monoclinic Rb₃NpGe₂O₈ [C2/m] by DFT-r2SCAN → volume 17.4 Å³/atom
CsTlMo2O8 [P-3m1] by DFT-r2SCAN → electrons per atom (filled shells, Mo 4d) 3.4, band centre from the valence band top (filled shells, Mo 4d) -3.10 eV, electrons per atom (filled shells, O 2p) 4.8, band centre from the valence band top (filled shells, O 2p) -1.48 eV
rhombohedral La₃Ir₇Ga₂ [R3̄m] by DFT-r2SCAN → plasma frequency 1.93 eV, rms Fermi velocity 2.14 ×10⁵ m/s, resistivity times mean free path 31.2 ×10⁻¹⁶ Ω m², lowest plasma frequency 1.89 eV, highest plasma frequency 1.95 eV, resistivity times mean free path along best axis 31.1 ×10⁻¹⁶ Ω m²
tetragonal YMgPd₅As₂ [P4/mmm] by DFT-r2SCAN → resistivity times mean free path along worst axis 28.0 ×10⁻¹⁶ Ω m²
tetragonal Co₂Pd₉Au [P4/mmm] by DFT-r2SCAN → mean Bader charge (Co) 0.61 e, mean Bader charge (Pd) -0.12 e, mean Bader charge (Au) -0.18 e
monoclinic CsNiO₂ [C2/m] by DFT-HSE06 → sizes of the largest moments within atomic spheres (Ni) 0.81 μB
CuFeCr4S8 [F-43m] by DFT-r2SCAN → field gradient Vzz (Cu) 0.00 ×10²¹ V/m², field gradient Vzz (Fe) 0.00 ×10²¹ V/m², field gradient Vzz (Cr) -0.56 ×10²¹ V/m², field gradient's asymmetry (Cr) 0.00, quadrupole coupling size (Cr) 2.03 MHz, highest NQR line (Cr) 1.02 MHz
Ca10O(PO4)6 [P-6] by DFT-r2SCAN → electron density of states mass 1.0 m_e, effective density of conduction states at 300 K 2.7e+19 per cm³, distance to the next conduction band 1.75 eV, hole density of states mass 18 m_e, effective density of valence states at 300 K 1.8e+21 per cm³, distance to the next valence band 0.10 eV
rhombohedral Pd₃PtIn₄ [R3] by DFT-r2SCAN → absorption of a small sphere in water (400 to 700 nm) 17 μm²/μm³, absorption of a small sphere in water (700 to 1350 nm) 4.9 μm²/μm³
Ca3Mg2Zn [Cmcm] by DFT-r2SCAN → plasma frequency 3.18 eV, rms Fermi velocity 4.02 ×10⁵ m/s, resistivity times mean free path 21.2 ×10⁻¹⁶ Ω m², lowest plasma frequency 2.89 eV, highest plasma frequency 3.38 eV, resistivity times mean free path along best axis 18.4 ×10⁻¹⁶ Ω m²
orthorhombic EuMgPb [Pnma] by DFT-r2SCAN → states at the Fermi level per eV per atom of its element (Eu 5d) 0.27, states at the Fermi level per eV per atom of its element (Eu 4f) 0.34, states at the Fermi level per eV per atom of its element (Pb 6s) 0.007, states at the Fermi level per eV per atom of its element (Pb 6p) 0.15
monoclinic Cs₃LaBi₂Se₆ [C2/m] by r2SCAN+rVV10 → electron mass (at 6° from a) 0.43 m_e, electron mass (along b) 0.54 m_e, electron mass (at 6° from the normal to the ab plane) 3.5 m_e
orthorhombic Mg₂MnPd₅ [Pbam] by DFT-r2SCAN → states at the Fermi level per eV per atom of its element (Mn 3d) 0.11, states at the Fermi level per eV per atom of its element (Pd 4d) 0.16
rhombohedral GaS [R3̄m] by DFT-HSE06 → theoretical least direct gap 2.59 eV, theoretical band gap with spin-orbit coupling 2.41 eV [measured: GaS (3-layer polytype, R-3m): band gap = 2.55 eV (film, room-temperature photoluminescence)]
triclinic C₁₈H₂₄N₆O₆S₂ [P1̄] by r2SCAN+rVV10 → elastic constant (C11) 19.7 GPa, elastic constant (C12) 17.8 GPa, elastic constant (C13) 11.5 GPa, elastic constant (C22) 29.0 GPa, elastic constant (C23) 12.8 GPa, elastic constant (C33) 31.8 GPa
triclinic RhIrBi₆ [P1̄] by r2SCAN+rVV10 → absorption of a small sphere in water (400 to 700 nm) 12 μm²/μm³, absorption of a small sphere in water (700 to 1350 nm) 3.5 μm²/μm³